DFT results

Within r2SCAN0+SOC, Cu<sub>2</sub>CdSiSeTe<sub>3</sub> (Cm, #8) is found to have a computed minimum direct band gap of 2.028 eV.
MgGeN<sub>2</sub> (I-42d, #122) was studied in DFT-HSE06, where its computed minimum direct band gap equals 3.979 eV. In the lab, MgGeN2 (Pna21) shows a band gap of 4.28 eV (film, optical transmittance).